Simulation summary

- HfTaSe4 in P2/m, sheet, 1 layer: r²SCAN+D3(BJ)-ATM WF 4.88 eV
- ordered PtGe₀.₅Si₀.₅(100) slab in Pmn2₁, t_film = 3.6 Å: DFT (PBE) WF 4.90 eV
- ordered Mg₀.₂Cd₀.₄Zn₀.₄Te(010) slab in Imm2, t_film = 8.9 Å: DFT (PBEsol) ⟨d_NN⟩ 2.671 Å, film thickness measured between the outermost atomic centers 7.327 Å, shortest interatomic contact 2.591 Å
- tungsten disulfide, neutral S-on-W antisite defect in a sheet, 36-atom supercell: DFT (PBEsol) calculated width of the largest electronic gap close to E_F 0.608 eV, calculated energy gap between occupied and unoccupied states 0.456 eV
- RbInTe₂(101) slab in I4/mcm, t_film = 8.5 Å: DFT (PBEsol) ionization potential 4.62 eV
- TiMo₂(010) slab in Fmmm, t_film = 11.4 Å: r2SCAN meta-GGA WF 4.55 eV
- ZrTiSi2 in P21/m, (010) surface, 7.4 Å film: DFT (PBEsol) WF 3.79 eV
- In₃AsSb₂ in P3̄m1: SevenNet-0 (machine-learned potential) volume per atom 27.0 A^3/atom
- Ga3P2As in Cm, neutral P-on-As antisite (site 2 of 2), 36-atom cell, from the pure elements: DFT (PBE) formation energy E_f -0.17 eV
- bcc iron(110) slab, t_film = 16.0 Å: DFT (PBEsol) (remark: doubtful: it includes the strain energy of another functional's geometry) surface formation energy 2.88 J/m²; vs lab value: Fe (Im-3m): mean surface energy = 2 J/m² (rounded value)
- L11 NiCu(112̄0) slab, t_film = 4.9 Å: DFT (PBEsol) surface formation energy 2.39 J/m²
- cadmium chromium selenide spinel: PBEsol+U calculated E_g 0.29 eV; vs lab value: band gap = 1.16 eV (20 K)
- Zr₂TiN₃ in Immm: RPBE N(E) within ~0.4 eV of E_F 0.385 states/eV per atom
- VSn₂S₂Se₄ in C2/m: MS2 calculated E_g 0.00 eV
- Si₃GeSn₂(112̄0) slab in P3m1, slab thickness 8.2 Å, H-passivated: WC calculated E_g 1.00 eV
- ScBi2AlO6 in R3, neutral O vacancy (next to 1 Al), 30-atom cell: DFT (PBEsol) maximum change in position of a host atom 0.377 Å
- ordered Ga₀.₅Al₁.₅BN₃ in Cm, Sn-on-Al substitution (site 3 of 3), 1-in-9 replacement: DFT (PBEsol) calculated width of the largest electronic gap close to E_F 2.335 eV, calculated energy gap between occupied and unoccupied states 0.000 eV
- LaSe, (110) film, about 8 Å thick: DFT-LDA N(E) within ~0.2 eV of E_F 0.582 states/eV per atom
- Y₃Al₂InN₆ in P31m, neutral vacancy on the Al sublattice, 36-atom cell, μ_i = μ_i(pure element): DFT (PBEsol) formation energy E_f 8.28 eV
- cesium oxide(112̄0) slab in R3̄m, t_film = 4.3 Å: DFT (PBE) ⟨d_NN⟩ 2.668 Å, film thickness measured between the outermost atomic centers 2.725 Å, shortest interatomic contact 2.668 Å
- ordered Mg₀.₂₅Zn₀.₇₅S₀.₇₅Se₀.₂₅(112̄0) slab in R3m, t_film = 3.9 Å: DFT (PBE) ionization potential 6.22 eV
- C54 titanium disilicide(001) slab in Fddd, t_film = 10.7 Å: DFT-LDA (remark: doubtful: it includes the strain energy of another functional's geometry) surface formation energy 2.24 J/m²
- ordered AlAs₀.₂₅P₀.₇₅ in P4̄3m: PET-OMAD-S (machine-learned potential) volume per atom 21.0 A^3/atom
- AuIn2 in Fm-3m, (111) surface, 11.3 Å film: DFT (PBE) calculated E_g 0.00 eV; vs lab value: bulk AuIn2 (Fm-3m): band gap = 0 eV (a metal, no gap)
- HfZrVN₃(112̄0) slab in P3m1, t_film = 4.7 Å: DFT (PBE) (remark: doubtful) WF 3.45 eV
- NiClI in R3m: rev-vdW-DF2 ΔH_f -0.53 eV per atom
- titanium monosulfide(112̄0) slab in P6̄m2, t_film = 11.4 Å: optB88-vdW N(E) within ~0.2 eV of E_F 0.662 states/eV per atom
- SrAg₄Au in P6̄m2: PET-OMAD-S (machine-learned potential) transverse sound velocity v_t of the polycrystalline aggregate 1.784 km s⁻¹, Debye temperature from elastic constants 216.8 K
- CdPb(112̄0) slab in P6̄m2, t_film = 10.2 Å: DFT (PBE) WF 3.70 eV
- GdYGe₂ in Amm2: DFT (PBEsol) N(E) within ~0.2 eV of E_F 0.571 states/eV per atom, average electron speed at the Fermi level 4.006 10⁵ m/s, near-E_F spin polarization -12.57 %, largest local spin magnetic moment μ_spin 6.999 Bohr magnetons
- ordered ScAl₀.₅Ga₁.₅ in R3̄m: PET-OMAD-S (machine-learned potential) polycrystalline shear modulus in the Voigt-Reuss-Hill approximation 57.45 GPa, VRH Young's modulus 140.2 GPa, highest phonon frequency at q = 0 for the cell used in the calculation 380.7 cm⁻¹, ScAl₂–ScGa₂ mixing energy (Fd3̄m endmembers as reference) -15.81 meV/atom, Hill-averaged Poisson ratio 0.221, longitudinal sound speed in the polycrystalline material 5.504 km s⁻¹
- beryllium selenide in P6₃mc, Bi-on-Se substitution, 1-in-18 doping, with -3% equibiaxial strain parallel to (0001): DFT (PBEsol) (remark: doubtful: the moment doesn't fit the electron count, so bands are partly filled on this k-mesh) M_tot per cell 0.553 Bohr magnetons, largest local spin magnetic moment μ_spin 0.146 Bohr magnetons